First-principles data

We ran r2SCAN on LaSrNO (#160) and found that its E_form is -2.3 eV atom⁻¹.
When LiYCu2P2 (P-3m1) is calculated with HSEsol, the calculated band gap Eg is 0.0 eV.
When CuIrAl10 (Pmmm) (2 + 2 superlattice) is calculated with v2-sregTM, the average DOS within approximately ±0.4 eV of the Fermi level is 0.342 states/eV per atom.
When ZnFeZr₂ (#123) is calculated with SevenNet-l3i5 (machine-learned potential) (remark: doubtful: it relaxed to a cell whose proportions differ from the given one's by over 8%), the mean atomic volume is 18 A^3/atom.
When BiUTe (#129) is calculated with r2SCAN, the average DOS within approximately ±0.4 eV of the Fermi level is 0.928 states/eV per atom, the spin polarisation near the Fermi level is 83.37 % and the largest local spin magnetic moment μ_spin is 2.722 Bohr magnetons.
We ran PBEsol on RuCo₃NbTa (#10) (superlattice with 1/1 periodicity) and found that its mean atomic volume is 13 A^3/atom.
We ran r²SCAN+SOC on CuIrTi₄ (#123) and found that its average DOS within approximately ±0.4 eV of the Fermi level is 0.618 states/eV per atom.
When AgTi₃ (#223) is calculated with EAM (force field), the mean atomic volume is 18 A^3/atom. Measurements on AgTi3 (P4/mmm) find a volume of 17.31 Å³/atom (diffraction).
We ran rev-vdW-DF2 on Sn₂Zr₂S₅Se₂Te (#156) (superlattice with 4/4 periodicity) and found that its calculated band gap Eg is 0.0 eV.
We ran LDA on D022 niobium trialuminide and found that its average DOS within approximately ±0.4 eV of the Fermi level is 0.179 states/eV per atom.
We ran r2SCAN on AuAgCa₄O₆ (#12) (superlattice with 2/2 periodicity) and found that its average DOS within approximately ±0.4 eV of the Fermi level is 0.128 states/eV per atom.
When tin tungstate (SnWO₄) (#109) is calculated with r2SCAN, the real part of the complex refractive index at 193 nm is 1.675 and the optical constant k at λ = 193 nm is 1.082.